DFT results

rev-vdW-DF2 gives the (11-20) CaGa2As2 surface (R-3m, #166) (4.0 Å film) (remark: doubtful: it includes the strain energy of another functional's geometry) an E_surf of 0.70 J/m2.
PBE predicts that Ge substituting for B in CsBe2BO3F2 (R32) (1 in 4) has a cell spin magnetic moment of 1 Bohr magnetons.
r²SCAN+rVV10 gives Sn7ZnO8 (Pmm2, #25) (remark: doubtful: it includes the strain energy of another functional's geometry) an E_f of -1.42 eV per atom.
PBEsol predicts that Cu-site Co in Pt3CuAl4 (R3, #146) (1 in 4) has an average DOS within approximately ±0.4 eV of the Fermi level of 0.163 states/eV per atom.
PBEsol predicts that the (001) surface of FeTaO4 (P21/c) (7.6 Å film) (remark: not the ground state; doubtful) has a vacuum work function of 5.57 eV.
SevenNet-0 (machine-learned potential) predicts that Hf3C2N (Immm, #71) has a frequency of the lowest Γ-point optical mode (negative values denote imaginary frequencies) of 101.9 1/cm.
LDA gives S-site As (site 3 of 3) in ordered WS1.5Se0.5 (P3m1, #156) (1 in 12) (remark: doubtful: it includes the strain energy of another functional's geometry) a substitution energy of 2.11 eV.
PBE gives the (110) Hf2Ta3C5 surface (I4/mmm, #139) (4.5 Å film) an E_surf of 1.79 J/m2.
revTPSS predicts that the (111) vacancy-ordered double perovskite Cs2SnCl6 surface (Fm-3m, #225) (6.2 Å film) has a theoretical lowest direct bandgap of 3.295 eV. Measurements on bulk Cs2SnCl6 (vacancy-ordered double perovskite, Fm-3m) find a band gap of 3.9 eV.
PBE gives a nanosheet of 2H-TaS2 (P6_3/mmc, #194) (4 layers) a vacuum work function of 6.04 eV. Measurements on TaS2 (P63/mmc) find a work function of 5.6 eV.
PBEsol predicts that the (100) MgHg2 surface (I4/mmm, #139) (3.9 Å film) (remark: doubtful) has an average DOS within approximately ±0.2 eV of the Fermi level of 0.412 states/eV per atom.
PBEsol gives HfSnSe4 (C2, #5) a mean atomic volume of 30.2 A^3/atom.
PBE predicts that neutral interstitial Ga in ordered Ga0.6Al0.4P (Cm, #8) (30-atom cell) has a largest host-atom relaxation distance of 0.206 Å.
HSE06@PBE predicts that a neutral O vacancy in ZnAl2O4 spinel (Fd-3m) (28-atom cell) has a theoretical widest band gap in the vicinity of the Fermi level of 3.579 eV and a theoretical energy gap between occupied and unoccupied states of 3.579 eV.
PBE predicts that Cu has a mean atomic volume of 12.1 A^3/atom. Experiment gives it a volume of 11.58 Å³/atom (diffraction).
RPBE predicts that wurtzite AlSb (P6_3mc, #186) has a theoretical lowest direct bandgap of 1.069 eV. As measured, AlSb (F-43m) has a smallest direct gap of 2.22 eV (300 K, optical).
PET-OMAD-S (machine-learned potential) gives In4Ga4SbAs3Bi4 (R3m, #160) a highest zone-center phonon frequency of the computed cell of 227.6 1/cm and an energy of mixing ΔE_mix (reference states: InGaSbBi and InGaAsBi, both in space group R3m) of -2.894 meV/atom.
PBE predicts that a (100)-oriented surface of matlockite (PbFCl) (4.1 Å film) has a theoretical bandgap of 3.63 eV. Experiment gives bulk PbFCl (P4/nmm) a band gap of 5.2 eV (single crystal, reflection spectroscopy).
LDA predicts that a nanosheet of BiSb3Se3Te3 (Cm, #8) (1 layer) has an ionization potential of 5.34 eV.
PW91 predicts that the (001) B20 NiSi surface (4.5 Å film) (remark: doubtful: the average over energy may be far from the value at the Fermi level itself, and can even change the other way) has an average DOS within approximately ±0.2 eV of the Fermi level of 0.351 states/eV per atom.
PBE predicts that Pb3S2Se (P-3m1) has an E_f of -0.55 eV per atom.
GW (G0W0 from PBE) predicts that InGaAl2O6 (R3, #146) has a theoretical bandgap of 4.79 eV.
PBE predicts that the (100) LaCuOTe surface (P4/nmm, #129) (6.3 Å film) has an average nearest-neighbor distance of 2.427 Å, a z_max − z_min of the slab's atomic positions of 4.688 Å and a minimum distance between any two atoms of 2.254 Å.
MACE-MPA-0 (machine-learned potential) predicts that the (100) Ru3Pt surface (Imm2, #44) (5.4 Å film) has an E_surf of 2.74 J/m2.
PBE0@PBE predicts that a nanosheet of SnPtS4 (C2/m, #12) (3 layers) has a CBM depth below vacuum of 4.61 eV.
PBEsol predicts that the (001) rock-salt MnO surface (17.4 Å film) (remark: not the ground state) has an average nearest-neighbor distance of 2.156 Å, a z_max − z_min of the slab's atomic positions of 15.24 Å and a minimum distance between any two atoms of 2.131 Å.
r²SCAN+D4 predicts that Bi2O2Se (I4/mmm) has a mean atomic volume of 18.4 A^3/atom. In the lab, it shows a volume of 18.49 Å³/atom (diffraction).
PBE+D3 predicts that a nanosheet of Sb2S3 (R-3m, #166) (2 layers) has a theoretical lowest direct bandgap of 0.536 eV. When bulk Sb2S3 (Pnma) is measured, the smallest direct gap is 1.72 eV (single crystal, optical absorption).
RPBE gives Cu12Sn2SiGe (Fmm2, #42) (remark: doubtful: it includes the strain energy of another functional's geometry) an energy of mixing ΔE_mix (reference states: Cu6SnGe and Cu6SnSi, both in space group Pmm2) of 0.399 meV/atom.
LDA gives a nanosheet of ordered SnS1.5Se0.5 (Pm, #6) (3 layers) a m_h* (harmonic average over directions) of 0.501 m₀.
PBE predicts that the (110) CdBiS2Br surface (C2/m, #12) (7.8 Å film) has an E_surf of 0.22 J/m2.
SevenNet-l3i5 (machine-learned potential) predicts that a neutral C vacancy in Ti3CN2 (Immm) (30-atom cell, from the pure elements) has an E_f of 1.28 eV.